optB88-vdW predicts that Co$_{4}$Ir$_{3}$Rh in P4mm, No. 99 (external pressure of 6 GPa) has a net spin moment of 0.72 μB/atom.

r²SCAN+rVV10 gives C$_{10}$H$_{14}$O$_{4}$Pt in P-1, No. 2 ((001) plane strained biaxially by -2.4%) an electron band mass of 2.20 m0.

DD-r²SCANH gives Mg3Hg2Se2Te3 in Imm2 a computed E$_{g}$^dir of 1.596 eV.

DFT-PBEsol predicts that full-Heusler GaRu$_{2}$Ti has a D(E) averaged from about 0.2 eV below to about 0.2 eV above E$_{F}$ of 0.874 states/eV per atom, an average electron speed at the Fermi level of 3.370 10⁵ m/s, a G$_{Hill}$ of 98.01 GPa, an aggregate Young's modulus Y (VRH) of 258.3 GPa, a C11 of 342.1 GPa and a C12 of 182.8 GPa.

DFT-PBEsol predicts that CuNbO$_{3}$ in C2/m, No. 12 (+1% strain applied along the [001] axis) has a computed E$_{g}$^dir of 1.162 eV. Experiment gives unstrained CuNbO3 (C2/m) a smallest direct gap of 2.09 eV (powder, diffuse reflectance).

DFT (LDA) gives BeZn2Te3 in Cmc21 a V/N of 24.8 A^3/atom.

SCAN gives CrI$_{6}$MgRb in P312, No. 149 a highest spin magnetic moment among all atomic sites of 2.870 Bohr magnetons.

DFT (LDA) gives HgPb$_{2}$S$_{4}$Sn in C2/m, No. 12 (remark: doubtful: the gap is so narrow that the bands may be crossed or inverted) a computed band gap E$_{g}$ of 0.05 eV.

SOGGA11-X gives AlIn$_{4}$P$_{4}$Sb in Imm2, No. 44 a computed E$_{g}$^dir of 2.759 eV.

DFT-PBEsol gives Ga$_{2}$NSi$_{2}$Y$_{2}$ in I4/mmm, No. 139 a formation energy from the elements of -0.51 eV atom⁻¹.

r²SCAN+rVV10 predicts that CoCuSe$_{2}$ in P-4m2, No. 115 (remark: not the ground state) has a D(E) averaged from about 0.2 eV below to about 0.2 eV above E$_{F}$ of 0.656 states/eV per atom, an average electron speed at the Fermi level of 3.085 10⁵ m/s, a spin polarisation in the vicinity of the Fermi level of -16.43 % and a highest spin magnetic moment among all atomic sites of 2.181 Bohr magnetons.

DD-RSH-CAM predicts that C$_{6}$H$_{4}$S$_{4}$ in P2$_{1}$/c, No. 14 (external pressure of 3 GPa) has a computed E$_{g}$^dir of 2.475 eV.

DFT-HSE06 gives AgAl$_{8}$Ir$_{2}$Ni$_{2}$Pt$_{3}$ in Amm2, No. 38 a D(E) averaged from about 0.4 eV below to about 0.4 eV above E$_{F}$ of 0.231 states/eV per atom.

DFT-r2SCAN predicts that AlNiPdTi in P-6m2, No. 187 has a V/N of 14.5 A^3/atom.

DFT-r2SCAN gives CuGaMg$_{2}$Se$_{4}$ in Ama2, No. 40 a V/N of 24.0 A^3/atom.

PET-OMat-S (machine-learned potential) predicts that Mo$_{4}$NbW$_{2}$ in I4mm, No. 107 (remark: without LO-TO splitting) has a top zone-centre optical mode of 261 cm^-1.

DFT-r2SCAN gives ordered Ga$_{0.875}$Al$_{0.125}$N in Cm, No. 8 (external pressure of 6 GPa) a harmonic average of the effective mass of holes over crystal directions of 0.589 m0.

DFT-r2SCAN gives Au$_{4}$BaSn$_{4}$Sr$_{3}$ in C2/m, No. 12 a D(E) averaged from about 0.4 eV below to about 0.4 eV above E$_{F}$ of 0.552 states/eV per atom.

DFT-HSE06 gives Ir$_{7}$La$_{3}$Pd$_{2}$ in R-3m, No. 166 a formation energy from the elements of -0.64 eV atom⁻¹.

DFT-PBEsol predicts that CGa$_{2}$Mn$_{2}$Sc$_{2}$ in C2/m, No. 12 (external pressure of 20 GPa) has a V/N of 12.7 A^3/atom.

DFT-r2SCAN predicts that CoPt7 in Fm-3m (+2% biaxial strain in the (001) plane, other dimensions held) has a spin polarisation in the vicinity of the Fermi level of -16.63 %, a highest spin magnetic moment among all atomic sites of 2.393 Bohr magnetons, an orbital contribution to the magnetic moment of the most magnetic element of 0.050 Bohr magnetons, a strain energy per atom of 19.41 meV atom⁻¹ and a mean biaxial stress (tension positive) of 9.842 GPa.

PET-MAD-S 1.6+D3(BJ) (machine-learned potential) predicts that In2TeSe in P-6m2 (P-6m2 order with 0% unlike pairs) has a V/N of 32.2 A^3/atom.

DFT-r2SCAN gives NbRu$_{3}$Ta$_{2}$ in P4/mmm, No. 123 (external pressure of 5 GPa) a V/N of 15.6 A^3/atom.

DFT-HSE06 predicts that ordered V$_{3}$Sn$_{0.5}$Ge$_{0.5}$ in Pm-3, No. 200 (remark: without LO-TO splitting) has a top zone-centre optical mode of 285 cm^-1.